SrCu2O3 in Pmmn, no. 59, -0.8% (010) biaxial strain | DFT (PBEsol) | cell volume per atom: 12.9 Å³/atom
SrAl2ZrO6 in R32, no. 155 | rigid-ion Morse (force field) (remark: without LO-TO splitting) | maximum zone-center phonon frequency (no LO-TO splitting): 903 cm-1
MnGaGe in P4/nmm, no. 129, +2% (001) biaxial strain | DFT (PBEsol) (remark: doubtful) | E(ε) − E(0): 9.358 meV per atom
CaC2-type YC2, shear strain of +5.4% between the [100] and [001] directions | MN15-L | near-Fermi-level density of states (DOS, window half-width ≈ 0.2 eV): 0.249 states/eV per atom | mean Fermi velocity ⟨vF⟩: 9.486 10⁵ m/s
TiSi in P213, no. 198, fixed MnSi cell | DFT (r2SCAN) | mean nearest-neighbour distance: 2.402 Å | average distance from the Ti site to its 13 nearest neighbors: 2.609 Å
Ir3Si in I4/mcm, no. 140, -2% (110) biaxial strain | PET-MAD-S 1.6 (machine-learned potential) | E(ε) − E(0): 18.92 meV per atom | mean in-plane stress (negative in compression): -11.29 GPa
Li2CdSiTe4 in I-42m, no. 121, ε_[001] = -2.25%, uniaxial | hybrid DFT (HSE06) | lattice parameter a: 6.255 Å | unit-cell edge length c: 12.34 Å | crystal density: 4.572 g cm⁻³ | mean nearest-neighbour distance: 2.610 Å | shortest Li nearest-neighbour distance: 2.708 Å | d_max from Li to its first coordination shell: 2.708 Å
Ti2NbVSi4 in Pmmm, no. 47, -1.5% (010) biaxial strain | DFT (r2SCAN) | d_max from Si to its first coordination shell: 2.925 Å | out-of-plane strain normal to (010): 1.511 %
TiWMn4 in F-43m | DFT (r2SCAN) | crystal density: 10.20 g cm⁻³ | mean nearest-neighbour distance: 2.473 Å | lattice parameter a: 6.649 Å | average distance from the W site to its 16 nearest neighbors: 2.788 Å
Sc6Zn6SnPb2 in C2/m, no. 12, under an applied pressure of 3 GPa | DFT (PBEsol) | near-Fermi-level density of states (DOS, window half-width ≈ 0.4 eV): 0.725 states/eV per atom
Fe3Pd5 in Cmmm, spins alternating (100) planes | DFT (r2SCAN) | total magnetic moment per atom: 0.00 μB per atom
Zr3Ni4 in I4/mmm | hybrid DFT (HSE06) | theoretical energy band gap: 0.00 eV
Co4RhNiAl6 in Imm2, no. 44, ε_[001] = -1%, uniaxial | DFT (PBEsol) | d_max from Rh to its first coordination shell: 2.877 Å | mean lateral strain ε_lat: 0.312 %
Pd3CoPtNi5 in Pm, no. 6, under biaxial strain of +3% in the (001) plane, other dimensions fixed | EAM (force field) | E(ε) − E(0): 23.88 meV per atom | mean in-plane stress (negative in compression): 9.422 GPa
HgZnSeTe in P1, P1 order with 58% unlike pairs | hybrid DFT (HSE06) | cell volume per atom: 29.0 Å³/atom
rock-salt GaTe in Fm-3m, at 2 GPa | DFT (r2SCAN) | theoretical energy band gap: 0.00 eV [expt.: GaTe (monoclinic layered, C2/m) at ambient pressure: band gap = 1.66 eV (photoluminescence)]